Computed values

According to LDA, SrPd2Al [Pmmn] has a volume of 20.8 Å3/atom. At the HSE06 level, SrIn2O4 [P21/m] shows a volume of 14.8 Å3/atom. Measurements on SrIn2O4 (Pnma) find a volume of 13.10 Å³/atom (diffraction). At the PET-OMat-S (machine-learned potential) level, YNi<sub>2</sub>B<sub>2</sub>C (yttrium nickel borocarbide) [I4/mmm] shows a volume of 10.9 Å3/atom. At the r²SCAN level, HfZr2Co3 [P-3m1] (remark: doubtful) shows a volume of 16.3 Å3/atom. According to PBEsol+SOC, ZrPtAl [P-62m] has a volume of 17.4 Å3/atom. At the rev-vdW-DF2 level, 1T-platinum(IV) selenide [P-3m1] shows a volume of 20.6 Å3/atom. Experimentally, PtSe2 (P-3m1) has a volume of 20.18 Å³/atom (diffraction). According to r²SCAN, NpCl<sub>4</sub> (neptunium(IV) chloride) [I4<sub>1</sub>/amd] has a volume of 26.7 Å3/atom. Experimentally, it has a volume of 25.38 Å³/atom (diffraction). According to r2SCAN+D3(BJ), ZrTe<sub>3</sub> (zirconium tritelluride) [P2<sub>1</sub>/m] has a volume of 29.6 Å3/atom. Experimentally, ZrTe3 (P21/m) has a volume of 28.95 Å³/atom (293 K, diffraction). At the PET-OMat-S (machine-learned potential) level, Ti<sub>4</sub>Co<sub>4</sub>Cu<sub>4</sub>Ga<sub>2</sub>AlIn [I-42m] shows a volume of 13.4 Å3/atom. At the r2SCAN+SOC level, Hf<sub>3</sub>Zr<sub>2</sub>TiAg<sub>6</sub> [Cmm2] shows a volume of 19.1 Å3/atom. At the MACE-MPA-0 (machine-learned potential) level, RhRu<sub>6</sub> [C2/m] shows a volume of 14.1 Å3/atom. At the r²SCAN level, Ba<sub>4</sub>Mg<sub>4</sub>PbGe<sub>3</sub> [I4mm] shows a volume of 30.2 Å3/atom. According to PET-OMAD-S (machine-learned potential), SrPtAl2Si [I4mm] has a volume of 19.3 Å3/atom. At the r2SCAN+rVV10 level, FeCo<sub>3</sub>Ni<sub>8</sub> [P-31m] shows a volume of 10.5 Å3/atom. At the r2SCAN-L level, Co<sub>6</sub>TiSi<sub>4</sub> [P-6m2] shows a volume of 11.5 Å3/atom. At the PBEsol level, VCr2Mn [F-43m] shows a volume of 11.3 Å3/atom.